- Ru₆Cd₅P (Immm, orthorhombic): rev-vdW-DF2 net magnetic moment μ 0.2 μ_B/atom
- K₂Ga₃ (I4/mmm, tetragonal): r²SCAN volume per atom 27 Å³/atom
- Ag₂ZnSnSeTe₃ (Cm, monoclinic): MACE-MPA-0 (machine-learned potential) Hill-averaged shear modulus GH 11.04 GPa, modulus of elasticity (Hill average) 30.13 GPa, Hill-averaged Poisson ratio 0.364, vL (polycrystal) 3.024 km s⁻¹, polycrystalline shear wave velocity 1.397 km s⁻¹, Debye temperature ΘD from the average sound velocity 148.2 K
- Na₃BiAs₆Se₁₂ (P-3, trigonal): HSE mass per unit volume 4.416 g/cm3, mean nearest-neighbour distance 2.501 angstrom, cell length a 9.797 angstrom, c-axis lattice parameter 7.579 angstrom, average first-shell bond length around the Na site 3.553 angstrom
- CoNiCu2 (P-6m2): SOGGA formation enthalpy 0.1 eV per atom
- Fe₆Al₂N (P4/mmm, tetragonal): r²SCAN net magnetic moment μ 1.5 μ_B/atom
- Cu₂ZnGeTe₄ (Ama2, orthorhombic), +0.75% uniaxial strain along [010]: HSE calculated minimum vertical band gap 0.348 eV
- Bi₂S₂Se (Immm, orthorhombic): revTPSS (remark: doubtful: it includes the strain energy of another functional's geometry) formation enthalpy -0.3 eV per atom
- Sn4Si3Ge (P3m1), +1.5% biaxial strain in the (0001) plane: HSE calculated Eg 0.6 eV
- CH₅NS₂ (Pc, monoclinic), at 4 GPa: LDA calculated Eg 1.2 eV
- Y₃PdIn₅ (P-62m, hexagonal): optPBE-vdW N(E) within ~0.2 eV of EF 0.331 states/eV per atom
- CaIrO3-type gallium sesquioxide (Cmcm, orthorhombic): r²SCAN volume per atom 9 Å³/atom; vs experiment: Ga2O3 (C2/m): volume 10.44 Å³/atom (273 K, diffraction)